We ran r2SCAN on Fe₃Pt₇ in #12 and found that its stiffness matrix element C44 is 106 GPa, its stiffness matrix element C55 is 77.6 GPa, its stiffness matrix element C66 is 92.4 GPa, its stiffness matrix element C15 is 24.0 GPa, its stiffness matrix element C25 is 5.4 GPa and its stiffness matrix element C35 is -22.8 GPa.

We ran r2SCAN on B2 ZrRu in Pm-3m and found that its ΔHf is -0.72 eV/atom. Measurements on it find a formation enthalpy of -137 kJ/mol (calorimetry).

When Ti₃Se in #82 is calculated with r2SCAN, the average volume of titanium atoms by Bader partitioning is 14.2 Å³ and the average volume of selenium atoms by Bader partitioning is 22.4 Å³.

We ran r2SCAN on PrPdSi in P21/c and found that its praseodymium 5d density of states at the Fermi energy per eV per praseodymium atom is 0.49, its palladium 4d density of states at the Fermi energy per eV per palladium atom is 0.20 and its silicon 3p density of states at the Fermi energy per eV per silicon atom is 0.36.